* Nb₂Mo₂O₁₁ (space group Imm2, no. 44): HSE06 calculated smallest direct band-gap energy Eg,dir 4.07 eV
* MnO(OH) (space group Cmc21): r2SCAN+U+rVV10 calculated smallest direct band-gap energy Eg,dir 0.96 eV
* antimony oxysulfide (space group Pmmn, no. 59): HSE06 calculated smallest direct band-gap energy Eg,dir 1.41 eV
* CuAu-I-type GaSb₀.₅As₀.₅: HSE06 calculated smallest direct band-gap energy Eg,dir 0.66 eV [measured: GaSb0.5As0.5 (alloy, F-43m): band gap 0.81 eV]
* PbSO4 (space group Pmn21): HSE06 calculated smallest direct band-gap energy Eg,dir 5.92 eV
* GeSiH₆Br₂ (space group Pc, no. 7): r2SCAN+D4 calculated smallest direct band-gap energy Eg,dir 4.98 eV
* Th₃O₄S₂ (space group Pnma, no. 62): HSE06 calculated smallest direct band-gap energy Eg,dir 3.14 eV
* ThSnI₆ (space group P-31c, no. 163): HSE06 calculated smallest direct band-gap energy Eg,dir 3.51 eV
* RbCdAs (space group P6₃/mmc, no. 194): HSE06 calculated smallest direct band-gap energy Eg,dir 0.41 eV
* rubidium tetrachloroferrate(III) (space group Cc, no. 9): r2SCAN+U+rVV10 calculated smallest direct band-gap energy Eg,dir 2.74 eV
* CuFeSe2 (space group R3m): HSE06 calculated smallest direct band-gap energy Eg,dir 0.51 eV
* Ba₃PH₃ (space group Pm-3m, no. 221): HSE06 calculated smallest direct band-gap energy Eg,dir 1.94 eV
* gallium oxyhydroxide (space group Cm, no. 8): HSE06 calculated smallest direct band-gap energy Eg,dir 5.32 eV [measured: GaO(OH) (Pnma): band gap 4.9 eV (nanostructure, UV-vis absorption)]
* Ba2SnS4 (space group Ama2): PBE calculated smallest direct band-gap energy Eg,dir 2.44 eV
* cubic rubidium perchlorate: HSE06 calculated smallest direct band-gap energy Eg,dir 7.16 eV
* sodium aluminum sulfate (space group C2, no. 5): HSE06 calculated smallest direct band-gap energy Eg,dir 7.51 eV
* aluminum sulfide (space group Cc, no. 9): HSE06 calculated smallest direct band-gap energy Eg,dir 4.06 eV [measured: Al2S3 (P61): band gap 4.1 eV]
* Lu₄Ta₂O₁₁ (space group C2, no. 5): PBE calculated smallest direct band-gap energy Eg,dir 3.64 eV
* NbTeBr₃ (space group P2/c, no. 13): HSE06 calculated smallest direct band-gap energy Eg,dir 1.68 eV
* Na2Pb2Si2O9 (space group Cmcm): r²SCAN calculated smallest direct band-gap energy Eg,dir 2.13 eV
* RaAl2Te4 (space group I422): r2SCAN+rVV10 calculated smallest direct band-gap energy Eg,dir 2.14 eV
* Li₃CuO₂ (space group P4₂/mcm, no. 132): HSE06 calculated smallest direct band-gap energy Eg,dir 3.37 eV
* Na₄SrSI₄ (space group Pmmn, no. 59): HSE06 calculated smallest direct band-gap energy Eg,dir 4.30 eV
* Cs₂Al₂Sb₂O₇ (space group P-3m1, no. 164): HSE06 calculated smallest direct band-gap energy Eg,dir 4.87 eV, calculated Eg^SOC 4.63 eV, mass density 4.30 g/cm3, E_hull (compound itself excluded from the hull) 56 meV atom⁻¹
* MgIrO3 (space group P-1): r2SCAN+rVV10 calculated smallest direct band-gap energy Eg,dir 0.33 eV
* larnite (dicalcium silicate): r²SCAN calculated smallest direct band-gap energy Eg,dir 5.64 eV
* CaNb2O4 (space group Pnnm): HSE06 calculated smallest direct band-gap energy Eg,dir 1.99 eV
* CaSnBr₄ (space group P2₁/m, no. 11): r2SCAN+rVV10 calculated smallest direct band-gap energy Eg,dir 3.15 eV
* double perovskite Sr2AlTaO6 (space group Fm-3m): HSE06 calculated smallest direct band-gap energy Eg,dir 5.27 eV, mass density 6.76 g/cm3, E_hull (compound itself excluded from the hull) -38 meV atom⁻¹
* Zn₂CrO₄ (space group I-42d, no. 122): r2SCAN+U calculated smallest direct band-gap energy Eg,dir 2.10 eV
* Na₂PtH₆ (space group Fm-3m, no. 225): HSE06 calculated smallest direct band-gap energy Eg,dir 5.46 eV, mass density 4.20 g/cm3, E_hull (compound itself excluded from the hull) -75 meV atom⁻¹
* Ca2BeN2 (space group C2/m): HSE06 calculated smallest direct band-gap energy Eg,dir 2.27 eV